Calculated properties

Formula & Symmetry & System & experiment & Theory & Remark & Result \\
\hline
CoNi$_4$Ru$_2$Al$_4$ & No. 156 & - & - & r²SCAN & - & density of states within about 0.4 eV of the Fermi level 0.655 states/eV per atom; spin polarisation near the Fermi level -28.78 %; largest spin moment on one atom 1.165 μB \\
Mg$_2$HfPb & No. 123 & +2.25% shear, axes [100] and [001] & - & r²SCAN & - & mean distance to the nearest neighbour 3.106 Å; shortest distance from Mg to its first shell of neighbours 3.106 Å; longest distance from Mg to its first shell of neighbours 3.179 Å \\
C$_6$H$_{12}$Cl$_2$HgN$_4$Se$_3$ & No. 2 & - & - & r2SCAN+D3(BJ) & - & formation energy -0.17 eV per atom \\
InGaTe$_2$ & No. 108 & - & - & PBEsol0 & doubtful: it includes the strain energy of another functional's geometry & energy relative to the I222 structure -48.31 meV/atom \\
Co$_3$Au$_2$AgPb$_2$ & No. 38 & - & - & r²SCAN & - & magnetic moment 0.71 μB per atom \\
boron antimonide (BSb) & No. 136 & - & - & HSE06 & - & electron effective mass 0.34 electron masses \\
CaAuIn & Pnma & at 1 GPa & CaAuIn (Pnma) at ambient pressure: volume 23.72 Å³/atom (diffraction) & r²SCAN & - & volume 23.6 Å³ per atom \\
Hf$_4$IrRh$_3$As$_4$ & No. 215 & - & - & LDA & - & electron effective mass 0.13 electron masses \\
indium(III) nitride (InN) & No. 160 & - & InN (P63mc): band gap 0.7 eV (photoluminescence) & HSE06 & - & theoretical smallest direct gap 0.538 eV \\
AgAu$_2$Pb & No. 36 & (100)-plane biaxial strain: -2.25% & - & PBEsol & - & longest distance from Ag to its first shell of neighbours 3.504 Å; strain normal to the (100) plane 5.682 % \\
RuNi$_3$ & No. 221 & - & - & LDA & doubtful & mean Fermi velocity 2.543 10⁵ m/s \\
Nb$_2$Co$_2$GeGa & No. 26 & keeping the Nb$_2$Co$_2$GeSi lattice & - & r²SCAN & - & mean distance to the nearest neighbour 2.417 Å; mean distance from the Ga site to its 9 nearest neighbours 2.513 Å \\
C$_7$H$_5$Br$_2$NO$_2$ & No. 2 & - & volume 12.35 Å³/atom (293 K, diffraction) & r2SCAN+D3(BJ) & - & volume 12.0 Å³ per atom \\
Cu$_2$SiSe$_3$ & No. 14 & (001)-plane biaxial strain: -1.5% & unstrained Cu2SiSe3 (β, monoclinic, Cc): density 5.237 g/cm³ (X-ray density) & PBEsol & - & lattice constant a 6.243 Å; lattice constant b 6.326 Å; lattice constant c 13.50 Å; density 5.480 g/cm³; mean distance to the nearest neighbour 2.324 Å; shortest distance from Si to its first shell of neighbours 2.257 Å \\
Sc$_6$YInAl$_4$N$_{12}$ & No. 8 & - & - & HSE06 & - & theoretical band gap 3.47 eV \\
melanothallite (Cu$_2$OCl$_2$) & - & - & volume 17.32 Å³/atom (293 K, diffraction) & r²SCAN & - & volume 17.8 Å³ per atom \\